Calculated properties

| formula | symmetry | case | experimental value | theory | result |
|---|---|---|---|---|---|
| Ti3GeO8 | Pmmm, no. 47 | - | - | r2SCANh | calculated minimum vertical band gap 2.756 eV |
| Ga2InN3 | I-4m2, no. 119 | - | - | DFT-HSE06 | calculated minimum vertical band gap 1.808 eV |
| hexagonal MoTe2 | - | +3.6% shear deformation between [11-20] and [0001] | MoTe2 (P63/mmc): smallest direct gap 1.06 eV (roughly, as the A exciton's energy, at an unstated temperature, by spectroscopic ellipsometry, on exfoliated multilayer flakes) | DFT-HSE06 | calculated minimum vertical band gap 1.419 eV |
| Ga2CdO4 | P-42m, no. 111 | - | Ga2CdO4 (Fd-3m): band gap 3.5 eV (powder, diffuse reflectance) | DFT-PBEsol | calculated minimum vertical band gap 1.443 eV |
| BeCdSSe | P3m1, no. 156 | - | - | DSH | calculated minimum vertical band gap 2.270 eV |
| K2Rb3CsAs2 | P3m1, no. 156 | - | - | LAK | calculated minimum vertical band gap 0.533 eV |
| KLiIn2Se4 | I-4 | - | - | DFT-r2SCAN | calculated minimum vertical band gap 1.911 eV |
| Al2Ga2BP5 | R3m, no. 160 | constrained to the Ga2Al2BAs5 lattice | - | LAK | calculated minimum vertical band gap 1.184 eV |
| SnMg2SiN4 | I-42m, no. 121 | - | - | PBE0 | calculated minimum vertical band gap 3.884 eV |
| Y4Ba3O9 | R3, no. 146 | - | band gap 5.59 eV (powder, diffuse reflectance) | evGW@r2SCAN | calculated minimum vertical band gap 5.153 eV |
| Al4GaAs5 | Cm, no. 8 | - | - | DFT-PBEsol | calculated minimum vertical band gap 1.562 eV |
| Rb2GeClBr3 | Immm | - | - | AM05 | calculated minimum vertical band gap 1.198 eV |
| GaIn4Sb5 | I-4, no. 82 | - | Ga0.2In0.8Sb (alloy, F-43m): band gap 0.23 eV (polycrystal, 300 K, electrical and optical) | DFT-HSE06 | calculated minimum vertical band gap 0.337 eV; hole effective mass mh* harmonically averaged over directions 0.048 m₀ |
| TaLuN2O | Fmm2, no. 42 | - | - | B3PW91 | calculated minimum vertical band gap 3.290 eV |
| Fr2ZnCdI6 | P-3m1 | on the lattice of Fr2MgZnI6 | - | DD-r2SCANH | calculated minimum vertical band gap 4.045 eV |
| K6OPo2 | P-3m1, no. 164 | - | - | DD-r2SCANH | calculated minimum vertical band gap 2.933 eV |
| TaCu3S2Te2 | Cmm2, no. 35 | uniaxial [010] strain of -1.5% | - | DFT-HSE06 | calculated minimum vertical band gap 2.384 eV |
| HfS2 | R-3m, no. 166 | - | - | evGW0@PBEsol | calculated minimum vertical band gap 3.285 eV |
| Al2PAs | I-42d, no. 122 | - | - | evGW0@PBEsol | calculated minimum vertical band gap 2.264 eV |
| CdMgS2 | R3m, no. 160 | ε = +1% along [0001], all other strain components zero | - | GW (G₀W₀@HSE06) | calculated minimum vertical band gap 3.498 eV |
| chalcostibite CuSbS2 | - | (001) plane strained biaxially by -1% | unstrained CuSbS2 (orthorhombic chalcostibite, Pnma): smallest direct gap 1.41 eV (powder, UV-VIS-NIR diffuse reflectance) | r2SCAN0 | calculated minimum vertical band gap 2.495 eV |
| AgLiO | F-43m, no. 216 | - | - | HISS | calculated minimum vertical band gap 0.894 eV; hole effective mass mh* harmonically averaged over directions 0.698 m₀ |
| antiperovskite Mg3NP | - | - | - | DSH | calculated minimum vertical band gap 2.671 eV |
| ZnCd3Se4 | R3m, no. 160 | external pressure of 4 GPa | - | mBEEF | calculated minimum vertical band gap 1.419 eV |
| HgMgS2 | P3m1, no. 156 | - | - | HSE12 | calculated minimum vertical band gap 1.820 eV; hole effective mass mh* harmonically averaged over directions 0.413 m₀ |
| RbK2Ag3Sb2 | R-3m | - | - | DFT-PBEsol | calculated minimum vertical band gap 1.060 eV |
| Y4GaInN6 | Cm, no. 8 | - | - | DFT-PBEsol | calculated minimum vertical band gap 1.069 eV |
| Pt2TiZrSi2 | P-4m2, no. 115 | (001) plane strained biaxially by -4.5% | - | DFT (LDA) | calculated minimum vertical band gap 0.901 eV |
| InB2As3 | Imm2, no. 44 | constrained to the GaB2As3 lattice | - | DFT-HSE06 | calculated minimum vertical band gap 0.717 eV |
| CuCsO2 | Cmcm, no. 63 | - | - | DFT-PBEsol | calculated minimum vertical band gap 1.231 eV |
| PtF4 | Fdd2 | - | - | HSEsol+SOC | calculated minimum vertical band gap 3.250 eV |
| NbYO4 | P2/c, no. 13 | - | NbYO4 (monoclinic fergusonite, C2/c): band gap 4.56 eV (powder, 300 K, diffuse reflectance) | HSEsol+SOC | calculated minimum vertical band gap 5.295 eV |